Crystal & Space group & Method & Volume [Å³ per atom] & measured \\
\hline
HfNbSb & No. 139 & r²SCAN & 20.9 & - \\
Ni2Cu2Zn3Ge & Pn-3m & HSE06 & 12.4 & - \\
Au2Nb5Zn & No. 123 & r²SCAN & 17.5 & - \\
AgF2 & R-3m & r²SCAN & 13.4 & AgF2 (Pbca): volume = 13.59 Å³/atom (diffraction) \\
RhTe6Zr2 & No. 166 & r²SCAN & 30.4 & - \\
Ba23Mo8O48Pb & No. 1 & r2SCANh & 16.5 & - \\
ordered In0.25Al0.75As & No. 31 & r²SCAN & 24.1 & - \\
La2N6ReW & No. 148 & r²SCAN & 12.5 & - \\